DFT results

Within hybrid DFT (HSE06), Ca2O16Zr7 (P-1, triclinic) is found to have a calculated Eg (direct) of 5.56 eV and a calculated band gap in the presence of spin-orbit coupling of 5.47 eV.
CuAl2-type Ta2Ni (I4/mcm) was studied in DFT (r2SCAN), where its ρ_calc equals 15.06 g cm⁻³, its decomposition energy (negative if stable) equals -58 meV per atom, its E_coh equals 7.11 eV atom⁻¹ and its DOS at EF equals 0.85 per eV per atom.
Al3BeMg2 (P6_3/mmc, hexagonal) was studied in DFT (r2SCAN), where its net magnetic moment μ equals 0.00 μB/atom.
MgHgCd2Se4 (I-42m) was studied in phonons at Γ and the response to a field (r²SCAN+rVV10), where its static dielectric constant used in AMSET equals 11.1 and its effective polar-optical-phonon (POP) energy equals 19 meV.
Within DFT (r2SCAN), In2SiO5 (Pnnm) is found to have a phonon thermal conductivity κph in the direction where it is highest, from the Boltzmann equation with r2SCAN at 300 K of 7.40 W/(m K).
Li2Mg2S3 (Imm2, orthorhombic) was studied in HSE06+D3, where its formation enthalpy equals -1.54 eV atom⁻¹.
Within DFT (r2SCAN), antifluorite dilithium telluride is found to have a net magnetic moment μ of 0.00 μB/atom.
TeSe4 (Cc) was studied in hybrid DFT (HSE06), where its calculated bandgap equals 1.26 eV. Measurements on Te0.2Se0.8 (alloy, P3121) find a band gap of 1.53 eV (film, transmittance and reflectance).
Within r²SCAN0, of the electrons alone, at long wavelengths, NaHoF4 (sodium holmium tetrafluoride) (I4_1/a, tetragonal) is found to have an optical anisotropy Δn of 0.019 and a refraction index of 1.440. Experiment gives NaHoF4 (hexagonal, P-6) a refractive index of 1.486 (in the basal plane).
Within hybrid DFT (HSE06), Tl8YBi7O16 (P2) is found to have a calculated bandgap of 2.25 eV.
Bi2O3 (bismuth trioxide) (I-43m, cubic) was studied in DFT (r2SCAN), where its ion-clamped dielectric constant equals 7.57, its frequency of the lowest-lying optical mode equals -139 cm^-1 and its highest zone-centre phonon wavenumber with the longitudinal-optical (LO) correction equals 672 cm^-1.
Within DFT (r2SCAN), Ru2Ta3TiW9 (I4mm, tetragonal) is found to have a ρ_calc of 16.98 g cm⁻³, a decomposition energy (negative if stable) of 12 meV per atom, an E_coh of 7.74 eV atom⁻¹ and a DOS at EF of 0.42 per eV per atom.
Within hybrid DFT (HSE06), Cu2O4Y (C2/c, monoclinic) is found to have a mean free path above which phonons carry half of the heat at 300 K (Boltzmann transport, HSE06) of 72.0 nm, a 4ph share of the total scattering rate of heat-carrying phonons at 300 K (HSE06 phonon BTE) of 3.0 % and a relative increase in HSE06 κph at T = 300 K with all elements monoisotopic of 0.8 %.
Within DFT (r2SCAN), L1₁-ordered CuPt is found to have a net magnetic moment μ of 0.00 μB/atom.
TaZn2 (Fd-3m, cubic) was studied in DFT (r2SCAN), where its ρ_calc equals 11.86 g cm⁻³, its decomposition energy (negative if stable) equals -32 meV per atom, its E_coh equals 3.76 eV atom⁻¹ and its DOS at EF equals 0.38 per eV per atom.
Ga2GeO5 (P2/m, monoclinic) was studied in DFT (r2SCAN), where its ρ_calc equals 5.79 g cm⁻³, its decomposition energy (negative if stable) equals 9 meV per atom and its E_coh equals 4.95 eV atom⁻¹. As measured, Ga2GeO5 (Pnnm) has a density of 4.98 g/cm³.
A (100)-oriented surface of S8SrTiTl5V (P2_1, monoclinic) was studied in r²SCAN+rVV10, where its E_surf equals 0.24 J m-2.
AgB3Mg2 (P-3m1, trigonal) was studied in DFT (r2SCAN), where its formation enthalpy equals -0.15 eV atom⁻¹.
GaS4Sc5 (I4/m, tetragonal) was studied in DFT (r2SCAN), where its net magnetic moment μ equals 0.00 μB/atom.
Within DFT (r2SCAN), a (111)-oriented surface of Ge7Te8 (Fm-3m, cubic) is found to have an E_surf of 0.19 J m-2.
CuSbSeTe (P6_3mc, hexagonal) was studied in hybrid DFT (HSE06), where its net magnetic moment μ equals 0.00 μB/atom.
Within r²SCAN+U, MnPtRh2O6 (R3) is found to have a ρ_calc of 8.37 g cm⁻³ and a decomposition energy (negative if stable) of 102 meV per atom.
Within DFT (r2SCAN), AuCuTe4W (Ama2, orthorhombic) is found to have a net magnetic moment μ of 0.00 μB/atom.
CaScB4 (P6/mmm) was studied in DFT (r2SCAN), where its volume per atom equals 11.1 Å³/atom.